Q: What does optB86b-vdW give for epsilon-Fe₃Ge?
A: The magnetic moment is 1.54 μ_B/atom.
In the lab, Fe3Ge (P63/mmc) shows a saturation moment per atom of 1.43 μB (Ni3Sn type).

Q: What does GGA-PBEsol give for the sodium vanadium nitride Na₃V₆N₁₁ [P4bm, No. 100]?
A: The electron band mass is 1.41 m_0.

Q: What does PET-OMAD-S (machine-learned potential) give for ordered Sn₀.₂Si₀.₈C [R3m, No. 160]?
A: The elastic stiffness constant C44 is 118.3 GPa, the VRH Poisson's ratio is 0.202, the empirical-model Hv is 21.50 GPa, the longitudinal wave velocity of the polycrystalline aggregate is 9.480 km s⁻¹, the polycrystalline transverse sound velocity is 5.795 km s⁻¹ and the θ_D from the mean sound velocity is 846.4 K.

Q: What does MACE-MPA-0 (machine-learned potential) give for silica (SiO₂) [P6₃22, No. 182] (pressure: 4 GPa)?
A: The lowest zone-centre optic mode frequency (negative when imaginary) is -55.52 cm-1.

Q: What does HSE06 give for ordered Sb₂S₁.₅Se₁.₅ [Pm, No. 6]?
A: The calculated min. direct gap is 1.530 eV.
When Sb2S1.5Se1.5 (alloy, Pnma) is measured, the band gap is 1.33 eV (nanostructure, optical absorption).

Q: What does WC give for tin disulfide (SnS₂) [I4̄2d, No. 122] (+1.2% equibiaxial strain in (001))?
A: The average volume per atom is 27.8 Å3/atom.

Q: What does MACE-MPA-0+D3(BJ) (machine-learned potential) give for ordered In₀.₇₅Ga₀.₂₅P₀.₇₅As₀.₂₅ [R3m, No. 160] (-1% equibiaxial strain in (0001))?
A: The average volume per atom is 24.8 Å3/atom.

Q: What does GGA-PBE give for a free-standing 2D crystal of niobium tungsten selenide NbWSe₄?
A: The cell parameter a is 3.407 Å, the b-axis length is 5.894 Å, the average distance from each atom to its closest neighbor is 2.563 Å, the thickness between the outermost atoms is 3.414 Å, the shortest W nearest-neighbour distance is 2.547 Å and the longest W bond length in the first coordination shell is 2.571 Å.

Q: What does MACE-MPA-0 (machine-learned potential) give for hexagonal La2O2S [P-3m1] (+1.5% biaxial strain in the (0001) plane) (remark: without LO-TO splitting)?
A: The top zone-centre optical mode is 383 cm-1.

Q: What does PBEsol0 give for the cadmium mercury sulfide Cd₂HgS₃ [P3m1, No. 156] (-1% equibiaxial strain in (0001))?
A: The calculated min. direct gap is 1.895 eV.

Task: estimate the PBE+D3(BJ) result for the aluminum titanium oxide AlTiO₃ [P3m1, No. 156].
Answer: calculated band-gap energy 0.00 eV

Task: estimate the GGA-PBEsol result for Pb3SnZr2O9 [Cmmm] (at 12 GPa).
Answer: average volume per atom 13.1 Å3/atom

Task: estimate the GW (G0W0 from PBEsol) result for half-Heusler titanium cobalt antimonide (-1% equibiaxial strain in (111)).
Answer: calculated band-gap energy 1.41 eV

Q: What does r²SCAN give for a free-standing 2D crystal of germanium telluride (GeTe)?
A: The electron affinity (EA) is 3.40 eV.

Q: What does SevenNet-l3i5 (machine-learned potential) give for the Co-Pt-Pd compound Co₂PtPd [P4mm, No. 99] (-3.6% equibiaxial strain in (110))?
A: The avg. in-plane stress (+ = tension) is -9.144 GPa.

Task: estimate the HSE06@PBE result for a free-standing 2D crystal of indium aluminum gallium telluride In₄AlGaTe₆ (remark: doubtful).
Answer: electron affinity (EA) 3.51 eV

Q: What does r2SCAN+rVV10 give for ZrBr [R-3m] (+2.4% biaxial strain in the (0001) plane, other dimensions held) (remark: doubtful)?
A: The density of states within about 0.2 eV of the Fermi energy is 0.150 states/eV per atom.

Q: What does LDA give for the Co-Ag compound CoAg [P3m1, No. 156] (-1.5% equibiaxial strain in (0001))?
A: The magnetic moment is 0.81 μ_B/atom.

Q: What does PET-OMat-S (machine-learned potential) give for the yttrium scandium nitride YSc₆N₇ [R3̄m, No. 166]?
A: The ΔH_f is -1.92 eV atom⁻¹.

Q: What does r²SCAN give for PtNi5 [C2/m]?
A: The DOS(E_F) is 0.829 states/eV per atom, the near-E_F spin polarization is -65.31 % and the highest spin moment of any atom is 0.900 μB.

Task: estimate the PET-OMat-S (machine-learned potential) result for Mo2CrN3 [Cmc21] (+2.4% biaxial strain in the (001) plane).
Answer: average volume per atom 9.8 Å3/atom

Q: What does GGA-PBE give for Mn5Co4Ni [P4/mmm]?
A: The density of states within about 0.2 eV of the Fermi energy is 0.835 states/eV per atom, the near-E_F spin polarization is 62.46 % and the highest spin moment of any atom is 3.056 μB.

Task: estimate the GGA-PBE result for the Er-Sm-Fe compound ErSmFe₁₇ [R3m, No. 160].
Answer: cell parameter a 8.452 Å and c-axis lattice parameter 12.43 Å

Q: What does SevenNet-0 (machine-learned potential) give for W2Re2Se7Te [Pm] (remark: doubtful: it includes the strain energy of another functional's geometry)?
A: The ΔH_f is -0.42 eV atom⁻¹.

Task: estimate the WC result for the barium scandium zirconium sulfide BaSc₂ZrS₄ [C2/m, No. 12] (+1.5% (001) biaxial strain, out-of-plane dimension fixed).
Answer: calculated band-gap energy 0.00 eV

Task: estimate the BLYP result for MgTe [F-43m] (remark: without LO-TO splitting).
Answer: top zone-centre optical mode 232 cm-1
Experiment gives MgTe (phase not stated) a zone-centre TO phonon of 235 cm⁻¹ (300 K, Raman spectroscopy).

Task: estimate the GGA-PBE result for K3NiSn4 [Pmmn].
Answer: highest spin moment of any atom 0.000 μB

Task: estimate the r²SCAN result for the cadmium cobalt aluminum oxide CdCo₂Al₂O₇ [C2/c, No. 15].
Answer: highest spin moment of any atom 2.970 μB

Q: What does GGA-PBEsol give for the Ti-Ru-Ir-Al compound TiRuIrAl [P4mm, No. 99] (pressure: 9 GPa)?
A: The cell parameter a is 3.002 Å, the c-axis lattice parameter is 5.925 Å, the calculated density is 11.45 g/cm³, the average distance from each atom to its closest neighbor is 2.570 Å, the shortest Ir nearest-neighbour distance is 2.594 Å and the longest Ir bond length in the first coordination shell is 3.002 Å.

Task: estimate the GGA-PBE result for β-K2SO4-type barium orthosilicate (pressure: 6 GPa).
Answer: calculated min. direct gap 5.169 eV

Task: estimate the PET-OMat-S (machine-learned potential) result for TeO₂Se [P4/mmm, No. 123].
Answer: Voigt–Reuss–Hill shear modulus 38.39 GPa, VRH Young's modulus 94.12 GPa, elastic stiffness constant C11 260.1 GPa, elastic stiffness constant C12 -7.06 GPa, elastic stiffness constant C13 -3.84 GPa and elastic stiffness constant C33 88.21 GPa

Task: estimate the r²SCAN result for indium oxide (In₂O₃) [P4̄m2, No. 115] (remark: without LO-TO splitting).
Answer: top zone-centre optical mode 623 cm-1
As measured, In2O3 (cubic bixbyite, Ia-3) has a highest zone-centre phonon of 628 cm⁻¹ (powder, 300 K, Raman scattering).